We ran r2SCAN on tetragonal CuAuCdSnTe<sub>4</sub> (No. 82) and found that its minimum optical phonon frequency ω<sub>min</sub> at the Γ point (imaginary modes negative) is 25.51 cm⁻¹.

We ran WC on tetragonal Hf<sub>3</sub>ScTa<sub>4</sub>Ga<sub>4</sub> (No. 107) and found that its calculated energy gap is 0.00 eV.

When tetragonal SiS<sub>2</sub> (silicon(IV) sulfide) (No. 137) is calculated with rev-vdW-DF2, the cell volume per atom is 20.9 Å^3/atom. In the lab, SiS2 (I-42d) shows a volume of 21.34 Å³/atom (diffraction).

We ran LDA on CdAlGaSe3Te (P1) and found that its cell volume per atom is 26.2 Å^3/atom.

When rhombohedral In<sub>3</sub>GaAsSb<sub>3</sub> (No. 160) is calculated with LDA, the cell volume per atom is 30.7 Å^3/atom.

We ran HSE06+D3(BJ) on NaZnCl3 (Cmc21) (remark: without LO-TO splitting) and found that its highest Γ-point phonon frequency is 334 cm⁻¹.

When tetragonal SrCa<sub>2</sub>Au<sub>3</sub> (No. 123) (on the lattice of SrCa2Zn3) is calculated with HSE06, the DOS within ~0.2 eV of E<sub>F</sub> is 0.672 states/eV per atom.

We ran PBEsol on Ba4Zr3PbO12 (Im-3m) (+0.8% uniaxial strain along [111]) and found that its calculated energy gap is 2.34 eV.